DFT results

* GdVO4 [I41/amd]: r²SCAN bulk modulus K 134 GPa [experiment: bulk modulus = 114.6 GPa (powder, ultrasonic measurements)]
* LuPdZn [P6̄2m]: r²SCAN bulk modulus K 105 GPa
* tetragonal triiron boride [I4̄]: r²SCAN bulk modulus K 190 GPa
* CuSn₃Zr₅ [P6₃/mcm]: r²SCAN bulk modulus K 117 GPa
* CaO₉V₄ [P4/n]: r2SCAN+U bulk modulus K 65 GPa
* Rb2SrBe2H8 [R-3m]: r²SCAN bulk modulus K 25 GPa
* CaGe₃ [I4/mmm]: r²SCAN bulk modulus K 55 GPa
* Li₂O₆TeTi [Pnn2]: r²SCAN bulk modulus K 112 GPa
* AlInMgS₄ [I4̄]: r2SCAN+rVV10 bulk modulus K 40 GPa
* MgNiO₄Sn [Imma]: r²SCAN bulk modulus K 159 GPa
* CGa₃N₃Si [Pmn2₁]: r²SCAN bulk modulus K 205 GPa
* Cu₇Mn [Fm3̄m]: r²SCAN bulk modulus K 149 GPa
* Cu₂HgS₂Se₂Si [C2]: r2SCAN+rVV10 bulk modulus K 77 GPa
* Ti3Ni3Zn2Ga [Amm2]: r²SCAN bulk modulus K 157 GPa
* Ni4O(PO4)2 [P21/c]: r2SCAN+U bulk modulus K 142 GPa
* MnTi₃ [Fm3̄m]: r²SCAN bulk modulus K 90 GPa
* La4Ni3Rh [Pmm2]: r²SCAN bulk modulus K 61 GPa
* Ag₂HgSiTe₄ [I4̄]: r²SCAN bulk modulus K 44 GPa
* FeGa₃Mn₂ [Cmce]: r²SCAN bulk modulus K 113 GPa
* AsTeTi [Immm]: r²SCAN bulk modulus K 87 GPa
* Al₄BaS₇ [Pmn2₁]: r2SCAN+rVV10 bulk modulus K 40 GPa
* La₃N₆V₂ [I4/mmm]: r²SCAN bulk modulus K 163 GPa
* BiGd₃O₃ [C2/m]: r²SCAN bulk modulus K 98 GPa
* O₇SnTiY₂ [Imma]: r2SCAN+rVV10 bulk modulus K 198 GPa
* CrW₂ [Cmcm]: r²SCAN bulk modulus K 302 GPa
* MgO₃Pt [R3̄]: r²SCAN bulk modulus K 177 GPa
* AgCdInSe3 [Cm]: r2SCAN+rVV10 bulk modulus K 53 GPa
* eitelite C₂MgNa₂O₆: r²SCAN bulk modulus K 76 GPa [experiment: bulk modulus = 68.6 GPa (single crystal, synchrotron single-crystal XRD in a diamond-anvil cell)]
* ordered In₀.₁₂₅Ga₀.₈₇₅As [F4̄3m]: r²SCAN bulk modulus K 70 GPa
* AsMgNa [P4/nmm]: r²SCAN bulk modulus K 37 GPa
* Fe₂W Laves phase: r²SCAN bulk modulus K 228 GPa
* orthorhombic CsCaI3 [Pnma]: r²SCAN bulk modulus K 12 GPa